We ran r²SCAN on RbLi2Ag2Br5 (space group C2, monoclinic) and found that its mean atomic volume is 28.4 A^3/atom.

When Na2Mn3Cl8 (space group R-3m) (compare: mixture) is calculated with RPBE, the RPBE equilibrium volume is 26.40 A^3/atom, the RPBE formation energy is -1.346 eV per atom and the RPBE max. site moment is 4.45 μ_B. In experiments on it, the volume is 24.19 Å³/atom (diffraction).

When Tl3ScF6 (space group P21/c, monoclinic) is calculated with HSE06, the computed smallest direct band-gap energy Eg,dir is 5.14 eV.

When arsenic anhydride (As2O5) (space group C2/c, monoclinic) is calculated with r²SCAN, the computed smallest direct band-gap energy Eg,dir is 2.70 eV.

When CsTeClF6 (space group R3m, rhombohedral) is calculated with r²SCAN, the mean atomic volume is 24.3 A^3/atom.

We ran r2SCAN+U on FeOsF6 (space group P-1, triclinic) and found that its net spin moment is 0.00 μB per atom.

We ran r²SCAN on BaLaNbVO6 (space group Pccm, orthorhombic) and found that its mean atomic volume is 13.1 A^3/atom.

We ran PBE on caustic soda (NaOH) (space group Cmc21, orthorhombic) and found that its density is 2.11 g/cm³, its energy relative to competing phases is -117 meV/atom and its E_coh is 3.48 eV per atom. In experiments on NaOH (Cmcm), the density is 2.03 g/cm³ and the cohesive energy is 999.75 kJ/mol (298 K).

When V4Cr2C3H3 (space group C2/m) is calculated with r²SCAN, the shear modulus G is 153 GPa and the Young's modulus E is 374 GPa.

When sodium ferrite (NaFeO2) (space group I-42d, tetragonal) is calculated with r2SCAN linear response, Monte Carlo, the AFM transition temperature T_N from linear-response Jij is 941 K. When NaFeO2 (β, orthorhombic, Pna21) is measured, the Néel temperature is 723 K.

When Ga(OH)F2 (space group Ima2) is calculated with r2SCAN+rVV10, the formation enthalpy is -2.26 eV per atom.

We ran DFT (HSE06) on RbLiMnO2 (space group Amm2, orthorhombic) (start: HSE06) and found that its bandgap of the HSE06 calculation used as input to G0W0 is 1.92 eV.

When PdGa2S4 (space group I4/m, tetragonal) is calculated with r2SCAN+rVV10, the formation enthalpy is -0.69 eV per atom.

When TaV2Si (space group I-42m) is calculated with r²SCAN, the formation enthalpy is -0.38 eV per atom.

When La4PtSi2 (space group I-42d, tetragonal) is calculated with r²SCAN, the density is 6.73 g/cm³, the energy relative to competing phases is 47 meV/atom, the E_coh is 5.23 eV per atom and the total DOS at the Fermi energy is 0.80 per eV per atom.

When Rb2FeF5 (space group P4/mmm) is calculated with r²SCAN, the mean atomic volume is 19.1 A^3/atom. When Rb2FeF5 (Pnma) is measured, the volume is 16.48 Å³/atom (diffraction).

When NaCu2GeO4 (space group I-42m, tetragonal) is calculated with r²SCAN, the largest atomic magnetic moment is 0.37 μ_B, the magnetic polarization J is 0.13 T, the Fermi-level spin polarization magnitude is 100 % and the min(E_non-FM) − EFM is 12 meV per magnetic atom.

When lutetium oxide hydroxide (LuO(OH)) (space group Pnma, orthorhombic) is calculated with HSE06, the formation enthalpy is -2.55 eV per atom.

When LiCrGe2O6 (space group C2/c) is calculated with r2SCAN+U, the computed smallest direct band-gap energy Eg,dir is 3.41 eV.

When TlBiF4 (space group I41/amd, tetragonal) is calculated with optB86b-vdW, the density is 7.69 g/cm³ and the energy relative to competing phases is 67 meV/atom.

We ran HSE06+D3 on ZnAl2SiSb4 (space group I-42m) and found that its computed VBM–CBM gap is 1.31 eV.

When Ba3Cu2Mn4S8 (space group C2/m, monoclinic) is calculated with r²SCAN, the net spin moment is 0.00 μB per atom.

We ran r²SCAN on SrRuH3 (space group Pm-3m, cubic) and found that its net spin moment is 0.16 μB per atom.

When Li2CaGe (space group Pmmn, orthorhombic) is calculated with r²SCAN, the formation enthalpy is -0.52 eV per atom.

We ran r2SCAN+rVV10 on Y4As2Te3 (space group P-3m1, trigonal) and found that its mean atomic volume is 29.7 A^3/atom.

We ran G₀W₀@r2SCAN on sodium trifluoroberyllate (NaBeF3) (space group P213, cubic) (start: r²SCAN) and found that its minimum direct band gap Eg (G0W0 on r2SCAN) is 12.26 eV and its G₀W₀/r²SCAN gap difference Eg(direct) − Eg(fundamental) is 0.03 eV.

When SrGe2Br6 (space group R3, rhombohedral) is calculated with rev-vdW-DF2, the density is 3.96 g/cm³.

When CaZrTeO6 (space group P312, trigonal) is calculated with r²SCAN, the net spin moment is 0.00 μB per atom.

When LiAgF3 (space group P21/c, monoclinic) is calculated with r²SCAN, the formation enthalpy is -2.02 eV per atom.

When Cs2RbI3 (space group P4/mmm, tetragonal) is calculated with HSEsol, the mean atomic volume is 44.6 A^3/atom.

We ran r2SCAN+U on Cr2VO6 (space group P-1, triclinic) and found that its mean atomic volume is 11.5 A^3/atom.

We ran r²SCAN on YbZnGe (space group P63/mmc, hexagonal) and found that its net spin moment is 0.00 μB per atom.